We ran GFN1-xTB (tight binding) on ScB3N4 (Imm2) (at 3 GPa) (remark: doubtful: it relaxed to a cell whose proportions differ from the given one's by over 8%) and found that its harmonic mean of the directional hole effective masses is 4.490 m0. When monoclinic CdMn₉O₁₆Zn₂ (C2) is calculated with PBE+U, the net spin moment is 0.18 μB per atom. Measurements on unstrained CaF2 (cubic, Fm-3m) find a static permittivity of 6.81 (single crystal, 300 K). We ran DFT-PBEsol on cubic CaF₂ (-2.4% biaxial strain in the (001) plane) and found that its static dielectric constant κ is 7.3. When In5PAs2Sb2 (R3m) is calculated with revTPSS, the calculated energy gap is 0.00 eV. When ε-NTi₂ (P4₂/mnm) is calculated with MACE-MPA-0 (machine-learned potential), the minimum optical phonon frequency ω_min at the Γ point (imaginary modes negative) is 99.31 cm^-1. We ran DFT (LDA) on tetragonal Bi₂CdPb (P4̄m2) (on the lattice of CdGeBi2) (remark: doubtful) and found that its mean magnitude of the group velocity on the Fermi surface is 6.783 10⁵ m/s. We ran DFT-PBE on BaSrZr2O6 (Amm2) (+1.6% biaxial strain in the (100) plane) and found that its a-axis lattice constant is 8.334 Å, its lattice parameter b is 6.041 Å, its lattice parameter c is 6.053 Å, its crystal density is 5.487 g/cm3, its mean nearest-neighbour distance is 2.221 Å and its distance from oxygen to the closest atom in its first coordination shell is 2.066 Å. As measured, O5Ta2 (Amm2) has a band gap of 4.0 eV (powder, diffuse reflectance). When orthorhombic O₅Ta₂ (Pbam) is calculated with HSE06@PBE, the calculated lowest direct band-gap energy E_dir is 4.963 eV. When cubic GeO₃Ti (Pm3̄m) is calculated with DFT-PBEsol (remark: without LO-TO splitting), the top zone-centre optical mode is 576 cm^-1. We ran hybrid DFT (HSE06) on a 2D form of Bi₂SbScSe₂Te₄ (+1.5% biaxial strain in its plane) and found that its calculated lowest direct band-gap energy E_dir is 1.615 eV. We ran GFN1-xTB (tight binding) on TaMoPt2Se8 (P-6m2) (+1.6% uniaxial strain along [1-100], other dimensions held) (remark: doubtful: it relaxed to a cell whose proportions differ from the given one's by over 8%) and found that its density of states within about 0.4 eV of the Fermi energy is 0.707 states/eV per atom, its strain energy per atom is 1.040 meV atom⁻¹ and its uniaxial stress (tension positive) is 1.204 GPa. When Ta2Si4C5 (R-3m) is calculated with PET-MAD-S 1.6 (machine-learned potential) (remark: doubtful: it includes the strain energy of another functional's geometry), the ΔH_f is -0.08 eV atom⁻¹. When monoclinic ordered In₀.₅Al₀.₅As₀.₇₅Sb₀.₂₅ (Pm) is calculated with PBEsol+D3(BJ), the ΔH_f is -0.16 eV atom⁻¹. We ran PET-MAD-S 1.6+D3(BJ) (machine-learned potential) on monoclinic CO₂ (C2) (-4.5% biaxial strain in the (001) plane, other dimensions held) and found that its strain energy per atom is 43.46 meV atom⁻¹ and its mean in-plane stress σ_∥ (positive = tensile) is -18.71 GPa. When orthorhombic CuTi (Cmcm) is calculated with AM05 (remark: doubtful), the mean magnitude of the group velocity on the Fermi surface is 2.487 10⁵ m/s. Measurements on As2Se3 (C2/m) find a volume of 23.13 Å³/atom (diffraction). When monoclinic As₂Se₃ (C2/m) is calculated with RPBE+D3, the volume per atom is 24.8 Å3/atom.